DFT results

- MgHgCdS₃ [P3m1, trigonal]: DFT-PBEsol mass density 4.947 g/cc, average nearest-neighbor distance ⟨dNN⟩ 2.491 Å, a-axis lattice constant 4.104 Å, c-axis lattice parameter 9.975 Å, mean Cd-site bond distance (CN = 4) 2.521 Å
- LuZn4 [I4/mmm]: PET-OMAD-S (machine-learned potential) E_f -0.2 eV/atom
- BeZnSeTe [Pmm2, orthorhombic], -3% biaxial strain in the (010) plane, other dimensions held: DFT-r2SCAN total (electronic + ionic) dielectric constant 9
- ZrCo₆P₄ [P6̄m2, hexagonal]: MS0 computed electronic band gap 0.0 eV
- BaCu₄As₂ [R3̄m, rhombohedral], +1.6% biaxial strain in the (0001) plane: DFT-r2SCAN volume 18 Å³/atom; vs expt.: unstrained BaCu4As2 (R-3m): volume = 18.09 Å³/atom (diffraction)
- In₄GeP₂Te [I4̄2m, tetragonal]: DFT-r2SCAN stiffness matrix element C13 41.71 GPa, stiffness matrix element C33 79.14 GPa, stiffness matrix element C44 33.80 GPa, Poisson's ratio from the Hill-averaged bulk and shear moduli 0.289, longitudinal acoustic velocity (polycrystalline average) 4.162 km/s, transverse elastic wave velocity in the polycrystal 2.268 km/s
- MnWS₂Se₂ [P3̄m1, trigonal]: TM computed electronic band gap 0.0 eV
- Gd₃TiO [P4̄m2, tetragonal], on the lattice of Gd3ZrO: DFT-HSE06 (remark: doubtful) computed electronic band gap 0.0 eV
- Sc₄In₃N₇ [I4/mmm, tetragonal], -0.5% biaxial strain in the (001) plane: PET-MAD-S 1.6 (machine-learned potential) volume 12 Å³/atom
- CsRbAgBi [P2₁/m, monoclinic]: MACE-MPA-0 (machine-learned potential) lowest zone-center optical phonon frequency (negative if imaginary) 33.11 cm⁻¹
- V₃Mo₃Si₂ [R32, rhombohedral], +5.4% shear strain between [1-100] and [0001]: SCAN DOS near EF (about ±0.2 eV) 0.385 states/eV per atom
- PdSi₂ [I4/mmm, tetragonal]: DFT-PBEsol lowest zone-center optical phonon frequency (negative if imaginary) 118.2 cm⁻¹
- CsScS₂ [P6₃/mmc, hexagonal]: r2SCAN+D3(BJ)+SOC effective mass of electrons 0.56 m_0
- CoPdAu₂In [P3m1, trigonal], +2% uniaxial strain along [0001], other dimensions held: DFT-r2SCAN magnetic moment per atom 0.0 Bohr magnetons per atom
- C4H14F2CoN2O6 [P21/c]: DFT-PBEsol G_VRH 9.76 GPa, Young's modulus (Voigt–Reuss–Hill average) 25.81 GPa, largest on-site spin moment 2.580 μ_B, Poisson's ratio from the Hill-averaged bulk and shear moduli 0.322, longitudinal acoustic velocity (polycrystalline average) 4.326 km/s, transverse elastic wave velocity in the polycrystal 2.217 km/s
- Ti₃In [P4/mmm, tetragonal]: DFT-HSE06 (remark: doubtful: the cell is unstable against strain in DFT) bulk modulus 119 GPa
- FeCo₃Pt [P2₁/m, monoclinic]: DFT-PBEsol (remark: without LO-TO splitting) top zone-centre optical mode 271 cm⁻¹
- Ca₂ScFe₃O₈ [Cm, monoclinic]: PBEsol+DMFT highest long-lived on-site d-electron moment in the paramagnetic (PM) phase 4.719 μ_B, largest equal-time local magnetic moment of any d shell 4.745 μ_B
- Zr2InGe [P4/mmm], on the lattice of Ti2InGe: DFT-r2SCAN reflectivity at 589 nm 63.19 %, RI at 589 nm 2.966, imaginary refractive index (589 nm) 4.062, RI at 193 nm 1.898, imaginary refractive index (193 nm) 2.700
- RbYO₂ [P6₃/mmc, hexagonal], at 10 GPa: DFT-r2SCAN bulk modulus 131 GPa
- K2AlGaSe4 [P1]: PBEsol+D3(BJ) (remark: doubtful: it includes the strain energy of another functional's geometry) ΔE relative to the C2 ordered structure (100% unlike pairs) -1.172 meV atom⁻¹
- Ba₃Ta₂CrO₉ [P3̄m1, trigonal], +2% uniaxial strain along [0001]: PBEsol+SOC DOS near EF (about ±0.4 eV) 0.171 states/eV per atom, largest on-site spin moment 2.286 μ_B, maximum absolute site-resolved orbital moment m_orb 0.031 μ_B
- BaSr₂Mg₃O₆ [C2, monoclinic]: DFT-HSE06 a-axis lattice constant 10.02 Å, b 5.735 Å, c-axis lattice parameter 6.602 Å, mass density 4.216 g/cc, average nearest-neighbor distance ⟨dNN⟩ 2.090 Å, conventional unit-cell parameter β 90.86 degrees
- La₂RhPdB₂N₂ [C2, monoclinic]: DFT-PBEsol (remark: doubtful: it relaxed to a cell whose proportions differ from the given one's by over 8%) E_f -1.1 eV/atom
- Ni₄Au₂CuAgPb₈ [C2/m, monoclinic], at 2 GPa: DFT-r2SCAN DOS near EF (about ±0.4 eV) 0.522 states/eV per atom
- C4H10Br2CuN10 [P-1], at 8 GPa: rVV10 volume 9 Å³/atom; vs expt.: C4H10Br2CuN10 (P-1) at ambient pressure: volume = 11.06 Å³/atom (295 K, diffraction)
- C₄H₅N₃Se₅ [P1̄, triclinic]: HISS computed electronic band gap 1.7 eV
- C4H11NO2Se [Pmn21], on the lattice of C4H11NO2S: rVV10 reciprocal of the direction-averaged inverse hole effective mass 1.312 m_0
- CdNb₂O₆ [C2/m, monoclinic], -2.4% biaxial strain in the (001) plane: DFT-r2SCAN volume 13 Å³/atom
- PdCdIn₄ [P4/mmm, tetragonal]: PET-OMat-S (machine-learned potential) stiffness matrix element C44 19.86 GPa, Poisson's ratio from the Hill-averaged bulk and shear moduli 0.260, longitudinal acoustic velocity (polycrystalline average) 2.536 km/s, transverse elastic wave velocity in the polycrystal 1.444 km/s, θD from elastic constants 161.7 K
- Mn₂Sn [P6̄2m, hexagonal]: SCAN+rVV10 (remark: doubtful: it includes the strain energy of another functional's geometry) E_f 0.1 eV/atom
- IrRe₃ [Pm3̄m, cubic]: HSE12s (remark: doubtful) DOS near EF (about ±0.2 eV) 0.539 states/eV per atom, ⟨vF⟩ 7.593 10⁵ m/s